## Cr2VWO8 [C2/m]
PBE+U results
density: 6.11 g/cm³

## CsMo2Cl7 [P21/m]
r²SCAN results
magnetic moment: 0.00 μB per atom

## CaH(BH4) [R3]
r²SCAN results
density: 1.45 g/cm³
energy above competing phases: 44 meV/atom
cohesive energy: 3.27 eV/atom

## BPS3 [P213]
r²SCAN results
calculated band gap: 2.86 eV

## Mg2ZrBr6 [P21/m]
HSE results
calculated band gap: 0.93 eV

## titanium(III) chloride [R32]
GGA-PBE results
volume: 25.0 Å³ per atom
observed: TiCl3 (R-3): volume 24.04 Å³/atom (diffraction)

## double perovskite barium gadolinium tantalum oxide [I4/m]
r²SCAN results
density: 7.66 g/cm³
energy above competing phases: -71 meV/atom
cohesive energy: 6.74 eV/atom

## ZrNi2Be3 [P6/mmm]
r²SCAN results
formation energy: -0.45 eV per atom

## Fe3IrP8 [P2/m]
r²SCAN results
remark: the magnetic order is undecided
magnetic moment: 0.08 μB per atom

## CsFeTiO4 [R32]
r²SCAN+U results
density: 3.41 g/cm³
energy above competing phases: 40 meV/atom

## BaOs4B4 [P42/n]
GGA-PBE results
density: 12.95 g/cm³
energy above competing phases: 75 meV/atom
cohesive energy: 6.87 eV/atom
states at Fermi level: 0.76 per eV per atom

## NaNiSe [P4/nmm], double counting: fixed, kelvin: 600
PBEsol+DMFT at 600 K with a fixed double counting, paramagnetic results
paramagnet's gap by DMFT: 0.8 eV
paramagnet's largest lasting local moment along one axis by DMFT: 0.9 μB
largest instantaneous local moment along one axis by DMFT: 1.03 μB

## FeF2 [I-42d]
r²SCAN+U results
density: 3.45 g/cm³
observed: FeF2 (rutile, P42/mnm): density 4.28 g/cm³

## VSe2 [P-3m1]
GGA-PBE results
magnetic moment: 0.00 μB per atom

## AgAuOF2 [Pnma]
GGA-PBE results
volume: 16.6 Å³ per atom

## LiMg2Ni5B [I4mm]
r²SCAN results
volume: 11.5 Å³ per atom

## K2NiMnCl6 [P4/m]
r²SCAN+U fit to orders results
magnon bandwidth by the fit to orders: 90 meV
Curie-Weiss temperature by the fit to orders: -213 K
magnon speed by the fit to orders: 11.4 km/s
mean-field Néel temperature by the fit to orders: 289 K

## HgSnSe2 [R-3m]
r²SCAN+rVV10 results
magnetic moment: 0.00 μB per atom

## Ba2HgSn [Fm-3m]
r²SCAN+rVV10 results
shear modulus: 20 GPa
Young's modulus: 49 GPa

## CsKO [Cmcm]
r²SCAN results
density: 4.09 g/cm³
energy above competing phases: 119 meV/atom
cohesive energy: 2.48 eV/atom

## cubic perovskite caesium calcium hydride
r²SCAN results
density: 3.00 g/cm³
cohesive energy: 2.46 eV/atom

## Cs6V2Br5F7 [P4mm]
r²SCAN+U results
volume: 26.4 Å³ per atom

## lead bromoiodide [Pnma]
r²SCAN+rVV10 results
bulk modulus: 19 GPa

## CaScNi4 [F-43m]
r²SCAN results
formation energy: -0.26 eV per atom

## MgTiNbSn [Ama2]
r²SCAN results
density: 6.20 g/cm³
cohesive energy: 4.16 eV/atom
states at Fermi level: 0.45 per eV per atom

## Be2PdS3 [P42/mmc]
HSEsol results
magnetic moment: 0.00 μB per atom

## BaAuTeF [Cmce]
r²SCAN+rVV10 results
volume: 23.9 Å³ per atom

## Ta2O3Cl3 [P4/mmm]
HSE results
calculated least direct gap: 1.87 eV

## Cs2BiCuCl6 [P4/mmm]
HSEsol results
calculated least direct gap: 0.82 eV
density: 4.38 g/cm³
energy above competing phases: 61 meV/atom

## YRu [Pm-3m]
r²SCAN results
bulk modulus: 119 GPa

## Si4O7BrCl [C2/m]
r²SCAN results
formation energy: -2.63 eV per atom

## LiMoO2 [Pmmn]
r²SCAN+U results
volume: 10.2 Å³ per atom